We ran PET-OMAD-S (machine-learned potential) on LaLiGe (space group P6₃mc) and found that its Voigt–Reuss–Hill shear modulus is 30.20 GPa, its Young's modulus (Voigt–Reuss–Hill average) is 75.53 GPa, its C11 is 98.14 GPa, its C12 is 35.03 GPa, its C13 is 32.92 GPa and its C33 is 65.06 GPa.
When WGeSi (space group I4mm) is calculated with MACE-MPA-0 (machine-learned potential), the Voigt–Reuss–Hill shear modulus is 149.7 GPa, the Young's modulus (Voigt–Reuss–Hill average) is 364.1 GPa, the C11 is 388.1 GPa, the C12 is 154.4 GPa, the C13 is 107.2 GPa and the C33 is 409.3 GPa.
Experimentally, unstrained TaHfC2 (alloy, Fm-3m) has a Young's modulus of 523.8 GPa. We ran PET-OMAD-S (machine-learned potential) on TaHfC₂ (space group P4/mmm) (on the lattice of TaNbC2) and found that its Voigt–Reuss–Hill shear modulus is 189.1 GPa, its Young's modulus (Voigt–Reuss–Hill average) is 476.8 GPa, its C11 is 571.5 GPa, its C12 is 301.0 GPa, its C13 is 125.2 GPa and its C33 is 746.2 GPa.
When NbFeSb (space group F-43m) (at 6 GPa) is calculated with DFT (PBEsol), the Voigt–Reuss–Hill shear modulus is 95.02 GPa, the Young's modulus (Voigt–Reuss–Hill average) is 247.8 GPa, the C11 is 382.2 GPa, the C12 is 125.0 GPa and the C44 is 77.46 GPa.
Measurements on KF (Fm-3m) find a shear modulus of 16.7 GPa (isotropic average of measured elastic constants), a Young's modulus of 42.58 GPa (NaCl structure, polycrystal, 298 K, Voigt-Reuss-Hill average of single-crystal constants, from single-crystal elastic constants), a C11 of 64.8 GPa (single crystal, 300 K), a C12 of 14.9 GPa (rock salt, single crystal) and a C44 of 12.5 GPa (cubic, single crystal, 298 K). When carobbiite (KF) is calculated with DFT (PBEsol), the Voigt–Reuss–Hill shear modulus is 18.23 GPa, the Young's modulus (Voigt–Reuss–Hill average) is 46.36 GPa, the C11 is 71.61 GPa, the C12 is 14.94 GPa, the C44 is 13.47 GPa and the maximum zone-centre phonon frequency ω_max of the modelled cell is 202.6 cm⁻¹.
When half-Heusler YNiBi (space group F4̄3m) is calculated with DFT (PBEsol), the Voigt–Reuss–Hill shear modulus is 55.29 GPa, the Young's modulus (Voigt–Reuss–Hill average) is 137.8 GPa, the C11 is 185.3 GPa, the C12 is 43.32 GPa, the C44 is 46.74 GPa and the VRH Poisson's ratio is 0.247.
When NaLi₃I₄ (space group Pm3̄m) is calculated with DFT (PBEsol), the Voigt–Reuss–Hill shear modulus is 12.80 GPa, the Young's modulus (Voigt–Reuss–Hill average) is 31.89 GPa, the maximum zone-centre phonon frequency ω_max of the modelled cell is 182.4 cm⁻¹, the E_mix (ref. NaI and LiI, both Fm3̄m) is 21.58 meV per atom, the VRH Poisson's ratio is 0.245 and the longitudinal wave velocity of the polycrystalline aggregate is 3.033 km/s.
Experimentally, InAs (F-43m) has a shear modulus of 29.5 GPa (isotropic average of measured elastic constants) and a Young's modulus of 74 GPa. When wurtzite InAs (space group P63mc) is calculated with DFT (PBEsol), the Voigt–Reuss–Hill shear modulus is 25.43 GPa, the Young's modulus (Voigt–Reuss–Hill average) is 66.18 GPa, the C11 is 92.07 GPa, the C12 is 41.81 GPa, the C13 is 30.81 GPa and the C33 is 108.8 GPa.
In experiments on unstrained ZnS (F-43m), the shear modulus is 31.5 GPa (295 K, Voigt-Reuss-Hill average of measured elastic constants) and the Young's modulus is 74.5 GPa (Cleartran grade). In experiments on unstrained ZnS (sphalerite, F-43m), the Poisson's ratio is 0.29 (CVD material). We ran DFT (PBEsol) on zincblende ZnS (space group F4̄3m) (+2.25% shear strain between [001] and [110]) and found that its Voigt–Reuss–Hill shear modulus is 34.53 GPa, its Young's modulus (Voigt–Reuss–Hill average) is 90.53 GPa, its strain energy E_s is 1.471 meV per atom, its tangential stress is 1.088 GPa and its VRH Poisson's ratio is 0.311.
When Ga₂NP (space group P4̄m2) is calculated with DFT (PBEsol), the Voigt–Reuss–Hill shear modulus is 66.17 GPa, the Young's modulus (Voigt–Reuss–Hill average) is 167.3 GPa, the C11 is 218.1 GPa, the C12 is 50.78 GPa, the C13 is 88.12 GPa and the C33 is 173.2 GPa.
When CaPb3 (space group Pm-3m) is calculated with DFT (PBEsol), the Voigt–Reuss–Hill shear modulus is 18.88 GPa, the Young's modulus (Voigt–Reuss–Hill average) is 49.51 GPa, the C11 is 62.10 GPa, the C12 is 34.47 GPa, the C44 is 23.28 GPa and the VRH Poisson's ratio is 0.311.
Experimentally, BeO (P63mc) has a shear modulus of 165 GPa (polycrystal, 293 K), a Young's modulus of 310 GPa (ceramic), a C11 of 470 GPa (bromellite), a C12 of 126.5 GPa (single crystal, 300 K) and a C13 of 88.48 GPa (single crystal). We ran DFT (PBEsol) on wurtzite BeO and found that its Voigt–Reuss–Hill shear modulus is 154.2 GPa, its Young's modulus (Voigt–Reuss–Hill average) is 374.6 GPa, its C11 is 437.4 GPa, its C12 is 126.9 GPa and its C13 is 90.46 GPa.
When Mg₄SnSi (space group P4/mmm) is calculated with DFT (PBE), the Voigt–Reuss–Hill shear modulus is 32.46 GPa, the Young's modulus (Voigt–Reuss–Hill average) is 79.22 GPa, the E_mix (ref. Mg₂Si and Mg₂Sn, both Fm3̄m) is 20.05 meV per atom, the VRH Poisson's ratio is 0.220, the longitudinal wave velocity of the polycrystalline aggregate is 5.639 km/s and the polycrystalline shear wave velocity is 3.377 km/s.
When BGaP₂ (space group R3m) is calculated with PET-OMat-S (machine-learned potential), the Voigt–Reuss–Hill shear modulus is 72.04 GPa, the Young's modulus (Voigt–Reuss–Hill average) is 175.6 GPa, the C11 is 189.5 GPa, the C12 is 46.57 GPa, the C13 is 53.28 GPa and the C33 is 262.7 GPa.
When Ca₂Sb (space group I4/mmm) is calculated with PET-OMAD-S (machine-learned potential), the Voigt–Reuss–Hill shear modulus is 26.69 GPa, the Young's modulus (Voigt–Reuss–Hill average) is 64.14 GPa, the C11 is 64.59 GPa, the C12 is 15.80 GPa, the C13 is 17.53 GPa and the C33 is 96.97 GPa.
We ran PET-OMAD-S (machine-learned potential) on Al₃BAs₄ (space group P4̄3m) and found that its Voigt–Reuss–Hill shear modulus is 42.41 GPa, its Young's modulus (Voigt–Reuss–Hill average) is 107.6 GPa, its maximum zone-centre phonon frequency ω_max of the modelled cell is 517.1 cm⁻¹, its E_mix (ref. AlAs and BAs, both F4̄3m) is 124.0 meV per atom, its VRH Poisson's ratio is 0.269 and its estimated Vickers hardness (empirical correlation) is 6.403 GPa.
We ran DFT-LDA on B4AsN3 (space group P-43m) and found that its Voigt–Reuss–Hill shear modulus is 247.1 GPa, its Young's modulus (Voigt–Reuss–Hill average) is 573.7 GPa, its maximum zone-centre phonon frequency ω_max of the modelled cell is 1150 cm⁻¹, its E_mix (ref. BN and BAs, both F4̄3m) is 680.3 meV per atom, its VRH Poisson's ratio is 0.161 and its estimated Vickers hardness (empirical correlation) is 37.31 GPa.
We ran MACE-MPA-0 (machine-learned potential) on HfRhCoAl (space group P4mm) and found that its Voigt–Reuss–Hill shear modulus is 53.73 GPa, its Young's modulus (Voigt–Reuss–Hill average) is 146.8 GPa, its C11 is 233.1 GPa, its C12 is 136.5 GPa, its C13 is 172.7 GPa and its C33 is 213.9 GPa.
When LaScO₃ (space group P6̄m2) (on the lattice of LaLuO3) is calculated with DFT (PBEsol), the Voigt–Reuss–Hill shear modulus is 22.35 GPa, the Young's modulus (Voigt–Reuss–Hill average) is 61.61 GPa, the C11 is 132.9 GPa, the C12 is 71.48 GPa and the C13 is 20.44 GPa.
We ran DFT (PBEsol) on Na₂O (space group Fm3̄m) and found that its Voigt–Reuss–Hill shear modulus is 32.10 GPa, its Young's modulus (Voigt–Reuss–Hill average) is 78.92 GPa, its C11 is 107.8 GPa, its C12 is 18.96 GPa and its C44 is 25.76 GPa.
We ran PET-OMAD-S (machine-learned potential) on NaAg₃Cl₄ (space group Pm3̄m) and found that its Voigt–Reuss–Hill shear modulus is 10.81 GPa, its Young's modulus (Voigt–Reuss–Hill average) is 30.18 GPa, its maximum zone-centre phonon frequency ω_max of the modelled cell is 212.7 cm⁻¹, its E_mix (ref. AgCl and NaCl, both Fm3̄m) is -1.227 meV per atom, its VRH Poisson's ratio is 0.396 and its longitudinal wave velocity of the polycrystalline aggregate is 3.556 km/s.
We ran CHGNet 0.3.0 (machine-learned potential) on ZrAu₂ (space group I4/mmm) and found that its Voigt–Reuss–Hill shear modulus is 9.60 GPa, its Young's modulus (Voigt–Reuss–Hill average) is 28.00 GPa, its C11 is 112.0 GPa, its C12 is 101.2 GPa, its C13 is 113.8 GPa and its C33 is 197.6 GPa.
When AlSb (zincblende, F-43m) is measured, the shear modulus is 31.1 GPa (isotropic polycrystal average) and the Young's modulus is 79.4 GPa (isotropic polycrystal average). When wurtzite AlSb is calculated with PET-OMAD-S (machine-learned potential), the Voigt–Reuss–Hill shear modulus is 26.80 GPa, the Young's modulus (Voigt–Reuss–Hill average) is 68.67 GPa, the C11 is 89.40 GPa, the C12 is 35.99 GPa, the C13 is 28.92 GPa and the C33 is 104.4 GPa.
We ran SevenNet-0 (machine-learned potential) on BeWO₄ (space group F4̄3m) and found that its Voigt–Reuss–Hill shear modulus is 25.28 GPa, its Young's modulus (Voigt–Reuss–Hill average) is 68.34 GPa, its VRH Poisson's ratio is 0.352, its longitudinal wave velocity of the polycrystalline aggregate is 5.674 km/s, its polycrystalline shear wave velocity is 2.714 km/s and its θ_D from the mean sound velocity is 330.9 K.
We ran DFT (PBEsol) on Ca3NSb (space group Pm-3m) (+1.2% uniaxial strain along [001]) and found that its Voigt–Reuss–Hill shear modulus is 52.46 GPa, its Young's modulus (Voigt–Reuss–Hill average) is 122.2 GPa, its strain energy E_s is 1.178 meV per atom, its uniaxial stress (tension positive) is 1.451 GPa and its VRH Poisson's ratio is 0.164.
When PbTiO3 (P4mm) is measured, the Young's modulus is 81 GPa (298 K), the C11 is 235 GPa (single crystal, Brillouin scattering), the C12 is 101 GPa (Brillouin scattering) and the C13 is 99 GPa (single crystal, Brillouin scattering). When tetragonal PbTiO3 (space group P4mm) is calculated with DFT (PBEsol), the Voigt–Reuss–Hill shear modulus is 42.69 GPa, the Young's modulus (Voigt–Reuss–Hill average) is 107.5 GPa, the C11 is 242.4 GPa, the C12 is 103.8 GPa and the C13 is 73.19 GPa.
We ran PET-OMAD-S (machine-learned potential) on ZrNi₂Si₂ (space group Fmmm) and found that its Voigt–Reuss–Hill shear modulus is 67.25 GPa, its Young's modulus (Voigt–Reuss–Hill average) is 177.9 GPa, its maximum zone-centre phonon frequency ω_max of the modelled cell is 492.1 cm⁻¹, its VRH Poisson's ratio is 0.323, its longitudinal wave velocity of the polycrystalline aggregate is 6.266 km/s and its polycrystalline shear wave velocity is 3.204 km/s.
When unstrained GaAs (F-43m) is measured, the shear modulus is 46.6 GPa, the Young's modulus is 116 GPa, the Poisson's ratio is 0.244 (isotropic average of measured elastic constants), the longitudinal speed of sound is 5.24 km/s and the transverse speed of sound is 3.35 km/s (single crystal, 300 K, piezoelectrically active shear mode). When GaAs (+3% biaxial strain in the (001) plane) is calculated with DFT (PBEsol), the Voigt–Reuss–Hill shear modulus is 40.71 GPa, the Young's modulus (Voigt–Reuss–Hill average) is 99.54 GPa, the strain energy E_s is 12.67 meV per atom, the VRH Poisson's ratio is 0.222, the longitudinal wave velocity of the polycrystalline aggregate is 4.716 km/s and the polycrystalline shear wave velocity is 2.818 km/s.
When BeZnSeTe (space group R3m) (-1% biaxial strain in the (0001) plane) is calculated with DFT (PBEsol), the Voigt–Reuss–Hill shear modulus is 34.88 GPa, the Young's modulus (Voigt–Reuss–Hill average) is 89.22 GPa, the C11 is 120.7 GPa, the C12 is 43.54 GPa and the C13 is 35.97 GPa.
We ran PET-OMAD-S (machine-learned potential) on AlIn₂P₂As (space group I4̄m2) and found that its Voigt–Reuss–Hill shear modulus is 30.61 GPa, its Young's modulus (Voigt–Reuss–Hill average) is 79.60 GPa, its C11 is 115.4 GPa, its C12 is 31.54 GPa, its C13 is 52.72 GPa and its C33 is 92.29 GPa.
We ran PET-OMAD-S (machine-learned potential) on HfRuNiSi₂ (space group I4̄m2) and found that its Voigt–Reuss–Hill shear modulus is 85.79 GPa, its Young's modulus (Voigt–Reuss–Hill average) is 223.6 GPa, its C11 is 258.2 GPa, its C12 is 161.3 GPa, its C13 is 133.3 GPa and its C33 is 338.9 GPa.
When chalcopyrite CuInS₂ is calculated with DFT (PBEsol), the Voigt–Reuss–Hill shear modulus is 26.57 GPa, the Young's modulus (Voigt–Reuss–Hill average) is 71.36 GPa, the C11 is 96.15 GPa, the C12 is 64.69 GPa, the C13 is 65.75 GPa and the C33 is 97.22 GPa.